According to PET-OMAD-S (machine-learned potential), MoPt2 in Immm (+1.2% biaxial strain in the (001) plane) has a volume of 15.1 Å³/atom. When unstrained MoPt2 (Immm) is measured, the volume is 15.06 Å³/atom (diffraction).
At the PBEsol level, SnPbSi6 in #160 (on the lattice of SnGeSi6) shows a density of states within about 0.2 eV of the Fermi level of 0.080 states/eV per atom.
At the PBEsol level, LaMn2Li3 in #191 (-1.2% uniaxial strain along [1-100]) shows a mean transverse strain of 0.334 %.
At the HSE06@PBE level, Cs4Au6S5 in #157 (-0.5% uniaxial strain along [11-20]) shows a computed smallest direct gap of 3.159 eV.
According to SevenNet-l3i5 (machine-learned potential), BiInGa2O6 in #164 has a shear modulus (Hill average) of 56.01 GPa, a Young's modulus (Hill average) of 150.1 GPa, an elastic constant C11 of 207.4 GPa, an elastic constant C12 of 120.4 GPa, an elastic constant C13 of 130.5 GPa and an elastic constant C33 of 228.2 GPa.
According to PBEsol, HfMoO5 in #12 (-1.6% uniaxial strain along [100]) (remark: doubtful) has a volume of 14.2 Å³/atom.
At the PBE level, ScTlS2 in #194 (+2.4% biaxial strain in the (10-10) plane) shows a hole mass (harmonic mean over directions) of 0.366 m_e, an energy relative to the unstrained cell of 8.086 meV/atom and a mean in-plane stress, positive in tension of 2.288 GPa.
According to r2SCAN, Ta3NbO10 in Pmm2 (+4.5% uniaxial strain along [001]) has a lattice constant a of 3.804 Å, a lattice constant b of 7.194 Å, a lattice constant c of 6.481 Å, a density of 7.449 g/cm³, a mean distance to the nearest neighbour of 1.920 Å and a shortest distance from Ta to its first shell of neighbours of 1.903 Å.
According to PBEsol, Bi-IV in Cmce has a density of states within about 0.2 eV of the Fermi level of 0.525 states/eV per atom.
According to AM05, MnFe2Ni3 in #10 (-1.5% biaxial strain in the (001) plane) has a density of states within about 0.2 eV of the Fermi level of 1.033 states/eV per atom, a spin polarisation near the Fermi level of 26.24 % and a largest spin moment on one atom of 2.360 μB.
According to PBEsol, ordered Hg0.5Zn0.5Se0.5Te0.5 in #156 has a formation energy of -0.30 eV/atom.
At the HSE06@PBE level, Ge2As2Te5 in #164 (+1.6% biaxial strain in the (0001) plane, other dimensions held) shows a computed smallest direct gap of 0.623 eV.
At the PBEsol level, ZrRuN2 in #166 (+1.2% shear strain between [0001] and [1-100]) shows an energy relative to the unstrained cell of 1.006 meV/atom and a shear stress of 2.589 GPa.
According to r²SCAN+rVV10, B2 CoTi in #221 has an elastic constant C12 of 105.4 GPa, an elastic constant C44 of 92.70 GPa, a largest spin moment on one atom of 1.385 μB, a Poisson's ratio (Hill average) of 0.266, a longitudinal speed of sound in a polycrystal of 6.534 km/s and a transverse speed of sound in a polycrystal of 3.687 km/s. Measurements on CoTi (Pm-3m) find a C12 of 129 GPa (rectangular parallelepiped resonance) and a C44 of 68 GPa (rectangular parallelepiped resonance).
At the PBEsol level, Cs2NaFeF6 in Fm-3m shows a largest spin moment on one atom of 4.136 μB.
At the PBE+D3(BJ) level, ordered ReS1.25Se0.75 in #156 shows a density of 9.036 g/cm³, a mean distance to the nearest neighbour of 2.443 Å, a lattice constant a of 3.138 Å, a lattice constant c of 24.61 Å and a mean distance from the Re site to its 6 nearest neighbours of 2.453 Å.
According to LDA, TiSi3O8 in #12 (on the lattice of GeSi3O8) (remark: doubtful) has a mean electron effective mass of 2.14 m_e.
According to PBEsol, ordered Ba0.5Ca0.5Mg2As2 in #10 (-1.6% biaxial strain in the (001) plane) (remark: doubtful) has a mean electronic relative permittivity of 9.419 and a long-wavelength refractive index (mean over directions) of 3.069.
According to PBE, ZrTi2MoN4 in #160 (at 3 GPa) has a density of states within about 0.2 eV of the Fermi level of 0.458 states/eV per atom.
According to LDA, a 2D form of In6Se5S has a computed band gap of 1.44 eV.
At the r2SCAN level, Fe7W in #229 shows a density of states within about 0.2 eV of the Fermi level of 0.491 states/eV per atom, a spin polarisation near the Fermi level of 16.74 % and a largest spin moment on one atom of 2.629 μB.
At the PBEsol+U level, Pb2BiVO6 in P4/mmm (remark: not the ground state) shows a net magnetic moment of 0.10 μB/atom.
According to GW (G0W0@PBE), MgGeO2 in #99 (at 6 GPa) has a computed band gap of 2.30 eV.
At the PET-MAD-S 1.6 (machine-learned potential) level, LaAgTa2O7 in #119 shows a volume of 14.7 Å³/atom.